GeNa2S4Sr in R3c by r2SCAN-L → calculated bandgap energy 2.93 eV; vs experiment: band gap = 3.8 eV (powder, optical absorption edge)
FeSi-type GeRu by revTPSS → calculated bandgap energy 0.17 eV; vs experiment: band gap = 0.15 eV (B20 cubic, ceramic, electrical resistivity)
rock-salt zirconium nitride in Fm-3m by r²SCAN → G_iso 157 GPa, E (polycrystalline average) 392 GPa, aggregate Poisson's ratio 0.252, C11 555 GPa, C12 119 GPa, C13 119 GPa; vs experiment: shear modulus = 159 GPa (NaCl type), Young's modulus = 340 GPa (sound velocity), Poisson's ratio = 0.25, C11 = 471 GPa (295 K, neutron scattering), C12 = 88 GPa (rock salt)
zirconium tetrachloride (ZrCl4) in P2/c by r2SCANh → calculated E_g^dir 4.88 eV
wolframite-type magnesium molybdate by GGA-PBEsol → length of lattice vector a 4.696 Å, unit-cell parameter b 5.689 Å, c 4.880 Å, interaxial angle β 90.09 degrees
CrB-type PtZr by RPBE → length of lattice vector a 3.470 Å, unit-cell parameter b 10.479 Å, c 4.337 Å
MoO7TeZn2 in P21 by AM05 → length of lattice vector a 5.157 Å, unit-cell parameter b 8.621 Å, c 7.288 Å, interaxial angle β 100.89 degrees
NaBa2Cu3S5 in C2/m by AM05 → volume 20.7 Å^3/atom; vs experiment: volume = 21.35 Å³/atom (293 K, diffraction)
sodium iridate (Na2IrO3) in C2/m by B3LYP → highest zone-centre mode frequency (LO/TO splitting included) 594 cm^-1
I6Pb5S2 in C2/m by B3LYP (remark: it relaxed far from the starting structure) → length of lattice vector a 15.969 Å, unit-cell parameter b 4.605 Å, c 15.521 Å, interaxial angle β 100.01 degrees; vs experiment: a = 14.338, b = 4.437, c = 14.552 Å (single crystal, single-crystal X-ray diffraction, on the paper's own axes)
B2Co3Lu in P6/mmm by r2SCAN+D3 (remark: in its own antiferromagnetic order) → magnetization M 0.00 μB per atom
Li3NiCoMnO6 in C2 by r2SCAN0 → length of lattice vector a 4.926 Å, unit-cell parameter b 8.509 Å, c 4.983 Å, interaxial angle β 109.44 degrees